{"compound": "CsHfTe2", "space_group": "R3m", "method": "r2SCAN", "electronic DOS in a window of about ±0.4 eV centered on the Fermi energy [states/eV per atom]": 0.485}
{"compound": "Pu2SeS", "space_group": "P4/mmm", "method": "r2SCAN", "remark": "doubtful", "bulk modulus B0 [GPa]": 59}
{"compound": "SrAlP2O8", "space_group": "C2/m", "method": "r2SCAN", "mean atomic volume [Å³ per atom]": 12.3}
{"compound": "K2SrZn2Se2S2", "space_group": "Cm", "method": "PBEsol", "enthalpy of mixing ΔH_mix from the C2/m end members K2SrZn2S4 and K2SrZn2Se4 [meV atom⁻¹]": 4.111, "hole effective mass (harmonic mean over directions) [m_e]": 0.778}
{"compound": "HfZr2Co3", "space_group": "P-3m1", "system": "Sc replacing Zr (site 1 of 3), 1 of 12 replaced", "method": "r2SCAN", "unit-cell edge length a [Å]": 4.514, "lattice parameter c [Å]": 11.07, "⟨dNN⟩ (dopant site, 8-fold coordination) [Å]": 2.779, "atomic volume change ΔΩ/Ω0 [%]": -0.292}
{"compound": "Zr3Ni", "space_group": "Cmcm", "system": "(100) surface, 8.0 Å film", "method": "HSEsol", "electronic DOS in a window of about ±0.2 eV centered on the Fermi energy [states/eV per atom]": 0.687}
{"compound": "NbV3O8", "space_group": "Pm", "system": "neutral vanadium vacancy defect (site 1 of 3), supercell of 24 atoms", "method": "HSE06", "electronic DOS in a window of about ±0.4 eV centered on the Fermi energy [states/eV per atom]": 0.003, "net spin magnetic moment per cell [μB]": 3, "highest spin magnetic moment among all atomic sites [μB]": 0.789}
{"compound": "PtAgCu2", "space_group": "R-3m", "system": "(11-20) surface, 5.4 Å film", "method": "BEEF-vdW", "remark": "doubtful", "electronic DOS in a window of about ±0.2 eV centered on the Fermi energy [states/eV per atom]": 0.429}
{"compound": "Mn2Pd7Sn3", "space_group": "I4/mmm", "method": "r²SCAN+rVV10", "electronic DOS in a window of about ±0.4 eV centered on the Fermi energy [states/eV per atom]": 0.391, "spin polarisation of the electronic states near the Fermi level [%]": -5.95, "highest spin magnetic moment among all atomic sites [μB]": 4.261}
{"compound": "La4SnSbSe2", "space_group": "P2/m", "system": "neutral Sb vacancy defect, 32-atom supercell, referenced to the pure elements", "method": "HSE06", "remark": "doubtful: it includes the strain energy of another functional's geometry", "E_f [eV]": 3.75}
{"compound": "Zr4Co3NiGe4", "space_group": "I-42m", "method": "mBEEF", "remark": "doubtful", "net magnetization [μB per atom]": 0.12}
{"compound": "Ta4FeP", "space_group": "P4/mcc", "system": "W replacing Ta, 1 of 16 replaced", "method": "LDA", "electronic DOS in a window of about ±0.4 eV centered on the Fermi energy [states/eV per atom]": 0.840}
{"compound": "Pt2Pd4GeSi2", "space_group": "P1", "system": "neutral Ge-on-Si antisite (site 2 of 2), 27-atom cell, from the pure elements", "method": "r²SCAN+D3(BJ)+SOC", "remark": "doubtful: it includes the strain energy of another functional's geometry", "E_f [eV]": 0.79}
{"compound": "LaY2RhPd2Sn3 (010)", "space_group": "Amm2", "system": "19.4 Å thick", "method": "AM05", "electronic DOS in a window of about ±0.2 eV centered on the Fermi energy [states/eV per atom]": 0.518}
{"compound": "MoAl5", "space_group": "P6322", "system": "Zr replacing Mo, 1 of 8 replaced", "method": "r2SCAN", "electronic DOS in a window of about ±0.4 eV centered on the Fermi energy [states/eV per atom]": 0.222}
{"compound": "Hf2Zr2S5Te3", "space_group": "P1", "system": "neutral Te antisite on the S site (site 4 of 5), supercell of 24 atoms", "method": "rVV10", "remark": "doubtful: it relaxed to a cell whose proportions differ from the given one's by over 8%", "electronic DOS in a window of about ±0.4 eV centered on the Fermi energy [states/eV per atom]": 0.218}
{"compound": "Nb2Co7 (001)", "space_group": "C2/m", "system": "5.8 Å thick", "method": "HSE06", "calculated VBM–CBM gap [eV]": 0.00}
{"compound": "Cd3HgO4 (110)", "space_group": "Pmn21", "system": "9.6 Å thick", "method": "r2SCAN", "E_vac − E_VBM [eV]": 6.09}
{"compound": "Hf2In4Ga (100)", "space_group": "P4/mbm", "system": "15.0 Å thick", "method": "PET-OMAD-S (machine-learned potential)", "surface energy [J m-2]": 1.34}
{"compound": "HfPtPd2 (001)", "space_group": "Cmcm", "system": "6.9 Å thick", "method": "LDA", "electronic DOS in a window of about ±0.2 eV centered on the Fermi energy [states/eV per atom]": 0.476}
{"compound": "HfTa2MoC3", "space_group": "R3m", "system": "Pb replacing Ta (site 1 of 2), 1 of 8 replaced", "method": "PET-OMat-S (machine-learned potential)", "substitution energy [eV]": 3.60}
{"compound": "HfCl2Br2", "space_group": "P2/c", "method": "PET-MAD-S 1.6+D3(BJ) (machine-learned potential)", "bulk modulus B0 [GPa]": 13}
{"compound": "aluminum monoselenide", "space_group": "P63mc", "system": "Br replacing Se (site 4 of 4), 1 of 24 replaced", "method": "r²SCAN+D3(BJ)", "unit-cell edge length a [Å]": 3.734, "lattice parameter c [Å]": 32.92, "⟨dNN⟩ (dopant site, 3-fold coordination) [Å]": 2.646, "atomic volume change ΔΩ/Ω0 [%]": -0.222}
{"compound": "Rb2NaIrCl6", "space_group": "P-3m1", "system": "(11-20) surface, 7.0 Å film", "method": "HSE06", "calculated minimum direct band gap [eV]": 3.815}
{"compound": "Nb11ReAl4", "space_group": "P1", "system": "middle pair", "method": "HSE06", "electronic DOS in a window of about ±0.4 eV centered on the Fermi energy [states/eV per atom]": 0.865}
{"compound": "CaMg2Au2", "space_group": "P4/mmm", "system": "neutral Mg antisite on the Au site, supercell of 30 atoms", "method": "r2SCAN", "electronic DOS in a window of about ±0.4 eV centered on the Fermi energy [states/eV per atom]": 0.444}
{"compound": "SrSbAsO6", "space_group": "P312", "system": "(11-20) surface, 5.1 Å film", "method": "PBEsol+D3(BJ)", "E_vac − E_VBM [eV]": 6.32}
{"compound": "K4W2OCl10", "space_group": "I4/mmm", "system": "neutral K vacancy defect (10-fold site), 34-atom supercell, referenced to the pure elements", "method": "LDA", "remark": "doubtful: it includes the strain energy of another functional's geometry", "E_f [eV]": 2.80}
{"compound": "carbon nitride imide (HC2N3)", "system": "(110) surface, 3.9 Å thick", "method": "optB86b-vdW", "E_vac − E_VBM [eV]": 6.54}
{"compound": "Rb3SbF6", "space_group": "R3", "system": "Sn replacing Sb, 1 of 4 replaced", "method": "AM05", "net spin magnetic moment per cell [μB]": 1, "highest spin magnetic moment among all atomic sites [μB]": 0.395}
{"compound": "HfZrTi2Si8", "space_group": "Pm", "system": "Ta replacing Ti (site 1 of 2), 1 of 4 replaced", "method": "r2SCAN", "unit-cell edge length a [Å]": 7.206, "unit-cell edge length b [Å]": 3.618, "lattice parameter c [Å]": 7.327, "⟨dNN⟩ (dopant site, 10-fold coordination) [Å]": 2.736, "atomic volume change ΔΩ/Ω0 [%]": 0.154}
{"compound": "manganese aluminum boride MAB phase", "method": "PBEsol", "mean atomic volume [Å³ per atom]": 8.9, "lab value": "volume 9.35 Å³/atom (diffraction)"}